Calculated properties

Task: estimate the r2SCAN+SOC result for La3Ir2PtSn3 (P-62m).
Answer: density of states within about 0.2 eV of the Fermi level 0.454 states/eV per atom

Q: What does HISS give for the Nb₂WMoC₄(112̄0) surface (P3m1) (film 7.4 angstroms in thickness)?
A: The density of states within about 0.2 eV of the Fermi level is 0.363 states/eV per atom.

Task: estimate the r2SCAN result for the (101) surface of TiRu5Si4 (P4/mmm) (11.5 Å film).
Answer: density of states within about 0.2 eV of the Fermi level 0.370 states/eV per atom

Q: What does v2-sregTM give for the (001) surface of SrMg2Pt (Cmcm) (12.2 Å film)?
A: The density of states within about 0.2 eV of the Fermi level is 0.529 states/eV per atom.

Q: What does HSE06 give for the Hf₄RuZn₃(110) surface (P4/mmm) (film 4.6 angstroms in thickness)?
A: The density of states within about 0.2 eV of the Fermi level is 0.833 states/eV per atom.

Task: estimate the PBEsol result for PrMnSi (P4/nmm).
Answer: density of states within about 0.2 eV of the Fermi level 2.413 states/eV per atom, spin polarisation near the Fermi level 51.56 % and largest spin moment on one atom 1.978 μB
As measured, PrMnSi (Pmmn) has an ordered moment of 2.86 μB (for Mn, 2 K, neutron powder diffraction).

Q: What does r2SCAN give for the TiRh₈(110) surface (I4/mmm) (film 11.4 angstroms in thickness)?
A: The density of states within about 0.2 eV of the Fermi level is 1.314 states/eV per atom.

Task: estimate the r2SCAN result for the CaLa₃Pt₂(110) surface (Pmc2₁) (film 4.3 angstroms in thickness).
Answer: density of states within about 0.2 eV of the Fermi level 0.970 states/eV per atom

Task: estimate the r2SCAN result for the LuRhSn(101̄0) surface (P6̄2m) (film 6.5 angstroms in thickness).
Answer: density of states within about 0.2 eV of the Fermi level 0.728 states/eV per atom

Q: What does PBEsol give for the (101) surface of IrPt4Ni5 (P4/mmm) (10.6 Å film)?
A: The density of states within about 0.2 eV of the Fermi level is 1.632 states/eV per atom, the spin polarisation near the Fermi level is -34.94 % and the largest spin moment on one atom is 0.776 μB.

Task: estimate the SOGGA result for the (100) surface of La2Ir2Pt2P3 (I-4m2) (8.2 Å film).
Answer: density of states within about 0.2 eV of the Fermi level 0.539 states/eV per atom

Task: estimate the HSE06 result for TiNbCN (I4₁md).
Answer: density of states within about 0.2 eV of the Fermi level 0.265 states/eV per atom

Q: What does SOGGA give for the (100) surface of In2AlSb3 (Pmmn) (5.0 Å film) (remark: doubtful)?
A: The density of states within about 0.2 eV of the Fermi level is 0.272 states/eV per atom.

Q: What does r2SCAN+SOC give for the AgInBi(001) surface (Immm) (film 17.6 angstroms in thickness) (remark: doubtful)?
A: The density of states within about 0.2 eV of the Fermi level is 0.433 states/eV per atom.

Task: estimate the r2SCAN+SOC result for ScHf₂Zr₄ (R3̄m).
Answer: density of states within about 0.2 eV of the Fermi level 0.922 states/eV per atom

Task: estimate the r2SCAN result for the Hf₂WIrO₈(010) surface (Cmm2) (film 10.2 angstroms in thickness).
Answer: density of states within about 0.2 eV of the Fermi level 0.183 states/eV per atom